Computed values

| Formula | Symmetry | Case | Theory | Remark | Result | experiment |
|---|---|---|---|---|---|---|
| Sn2S3Se | Cm | sheet, 1 layer | r²SCAN+D3(BJ)-ATM | - | cleavage energy 0.23 J m-2 | - |
| IrPd | P4/mmm, tetragonal | - | revTPSS | - | out-of-plane (c-axis) ρλ product 4.859 10⁻¹⁶ Ω m² | - |
| ordered MgS0.8Se0.2 | I-4m2, tetragonal | P substituting for S (site 2 of 2), 25% P | DFT (PBEsol) | doubtful | total spin moment ms of the cell 0.333 Bohr magnetons; maximum local spin moment 0.132 Bohr magnetons | - |
| Be3ZnO4 | Amm2 | - | MACE-MPA-0 (machine-learned potential) | - | heat of formation -2.43 eV per atom | - |
| 3C-SiC | - | B substituting for C, 1 in 16 | PBEsol+D3 | doubtful: it includes the strain energy of another functional's geometry | energy of substitution 2.09 eV | - |
| GaAl2N3 | P3m1 | - | DFT (LDA) | - | calculated largest gap near EF 2.780 eV; calculated E_LUMO − E_HOMO 2.780 eV | GaAl2N3 (alloy, P63mc): band gap = 4.87 eV (film, optical transmittance and reflectance) |
| Si4Ge3C | P-43m | neutral Ge-on-C antisite, 32-atom cell, from the pure elements | DFT (LDA) | - | energy of formation -1.63 eV | - |
| Ti2SiGe | Pmmm | In substituting for Si, 1 in 8 | PET-OMat-S (machine-learned potential) | - | energy of substitution 1.14 eV | - |